* molybdite (molybdenum trioxide), 2D form, 2L: DFT (LDA) conduction band minimum below the vacuum level 7.1 eV; vs experiment: MoO3 (Pnma): electron affinity 6.4 eV
* monoclinic Mo3S5Se [Cm], 2D form, 2L: PBE+D3(BJ) (remark: doubtful) conduction band minimum below the vacuum level 4.4 eV
* K2PtCl6-type rubidium hexachlorotitanate(111) slab, 17.7 Å slab: DFT-PBE conduction band minimum below the vacuum level 4.5 eV
* monoclinic Sn3GeSe4 [Cm], 2D form, 2L: DFT-PBE (remark: doubtful) conduction band minimum below the vacuum level 3.5 eV
* B1 sodium fluoride(001) slab, 4.7 Å slab: HSE06@PBE conduction band minimum below the vacuum level 1.1 eV
* Sc2InN3, (001) film, about 10 Å thick ({110} on the underlying cubic axes): revPBE conduction band minimum below the vacuum level 2.5 eV
* monoclinic MgBe2Pb2S5(100) slab [C2/m], 12.9 Å slab: HSE06@PBE conduction band minimum below the vacuum level 4.4 eV
* trigonal LuYO3(11-20) slab [P3m1], 3.6 Å slab: revPBE conduction band minimum below the vacuum level 1.1 eV
* trigonal Zn3CdO4(11-20) slab [P3m1], 4.9 Å slab: DFT (LDA) conduction band minimum below the vacuum level 5.0 eV
* PtSnS2Se2, 2D form: HSEsol conduction band minimum below the vacuum level 4.5 eV
* trigonal Ge5Si2C(11-20) slab [P3m1], 7.5 Å slab: DFT-PBEsol conduction band minimum below the vacuum level 4.5 eV
* NaNO2 [Imm2], (010) surface, 13.7 Å film: DFT-PBE conduction band minimum below the vacuum level 4.3 eV
* monoclinic Sc2Sb2S3Te3 [Cm], 2D form, 1-layer: PBE+D3(BJ) conduction band minimum below the vacuum level 4.2 eV
* InGaSb2, (11-20) film, about 9 Å thick, with P for the outermost Sb: DFT (LDA) conduction band minimum below the vacuum level 4.0 eV
* monoclinic VNbO5(010) slab [Cm], 3.7 Å slab: DFT-PBEsol conduction band minimum below the vacuum level 4.6 eV
* InAlN2 [Pna21], (100) surface, 14.3 Å film: DFT-PBEsol conduction band minimum below the vacuum level 4.3 eV
* scheelite-type SrMoO4 [I41/a], (001) surface, 9.1 Å film: HSE06@PBE conduction band minimum below the vacuum level 2.9 eV
* TlGaTe2 [I4/mcm], (101) surface, 10.5 Å film: DFT-PBEsol conduction band minimum below the vacuum level 4.2 eV
* BaAg2SnS4 [I222], (010) surface, 10.7 Å film: DFT (LDA) conduction band minimum below the vacuum level 4.5 eV
* stishovite (silica), (101) facet, 11.3 Å slab: HSE06@PBE conduction band minimum below the vacuum level 2.6 eV; vs experiment: SiO2 (amorphous): electron affinity 0.9 eV (298 K)
* WMoTeS3, sheet: rSCAN (remark: doubtful) conduction band minimum below the vacuum level 5.7 eV
* tetragonal KRbCl2(110) slab [P4/mmm], 6.3 Å slab: DFT (LDA) conduction band minimum below the vacuum level 1.4 eV
* trigonal AlGa2P2As(11-20) slab [P3m1], 9.8 Å slab: PBE0@PBE conduction band minimum below the vacuum level 3.9 eV
* beta-gallium oxide(100) slab, 11.9 Å slab: PBE0@PBE conduction band minimum below the vacuum level 4.0 eV; vs experiment: electron affinity 4 eV (single crystal, (100) face, photoemission spectroscopy)